First-principles data

[HSE06 hybrid DFT] W3S5Te, isolated sheet, +1.5% biaxial strain in its plane: calculated band-gap energy = 2.1 eV
[ADP (force field)] hcp Cu, at 9 GPa: V/N = 11 Å³/atom; vs observed: Cu (Fm-3m) at ambient pressure: volume = 11.60 Å³/atom (diffraction)
[vdW-DF2] AlScO3 [Cm, no. 8]: V/N = 11 Å³/atom; vs observed: AlScO3 (Pnma): volume = 9.30 Å³/atom (293 K, diffraction)
[PBE+D3(BJ)] AlB3N3As [P3m1, no. 156], at 1 GPa: average DOS within approximately ±0.2 eV of the Fermi level = 0.194 states/eV per atom
[r2SCAN+rVV10] VMo2WTe8 [Pm, no. 6], +1.2% biaxial strain in the (001) plane: V/N = 26 Å³/atom
[PET-MAD-S 1.6 (machine-learned potential)] NbHfN2 [P2/m, no. 10]: total energy with respect to the C2/m-ordered phase = 65.79 meV/atom
[PBE+U] FeNi2As2O9 [P1]: net spin moment = 0.0 Bohr magnetons per atom
[r2SCAN meta-GGA] GaAl [P4/mmm, no. 123], at 8 GPa: ⟨v_F⟩ = 16.18 10⁵ m/s
[r2SCAN meta-GGA] orthorhombic tridymite (SiO2) [C2221, no. 20], +4.5% uniaxial strain along [010]: ΔE vs. the undeformed cell = 6.989 meV/atom, tension-positive uniaxial stress = 3.635 GPa
[MACE-MPA-0 (machine-learned potential)] LiNaSO4 [P63, no. 173]: min. optical phonon freq. at Γ (imag. as negative) = -93.52 cm-1
[HSE06@PBE] HfSiO4 [F-43m]: calculated band-gap energy = 6.4 eV; vs observed: HfSiO4 (amorphous): band gap = 6.0 eV
[DFT (PBEsol)] In2BAl2As5 [R3m, no. 160]: V/N = 23 Å³/atom
[r2SCAN meta-GGA] Cu3Au-type Ni3Mn: V/N = 11 Å³/atom; vs observed: volume = 11.60 Å³/atom (diffraction)
[MACE-MPA-0 (machine-learned potential)] GeSi3 [C2, no. 5], -3% biaxial strain in the (001) plane (remark: without LO-TO splitting): highest optical phonon frequency at Γ = 443 cm-1; vs observed: Si0.75Ge0.25 (diamond-type random alloy, Fd-3m): highest zone-centre phonon = 502 cm⁻¹ (film, 300 K, Raman scattering)
[DFT (PBEsol)] Zn2CdSeTe2 [Cm, no. 8] (remark: without LO-TO splitting): highest optical phonon frequency at Γ = 208 cm-1
[SevenNet-0 (machine-learned potential)] tetragonal RuSrO3 [I4/mcm, no. 140]: V/N = 13 Å³/atom; vs observed: RuSrO3 (Pnma): volume = 12.08 Å³/atom (diffraction)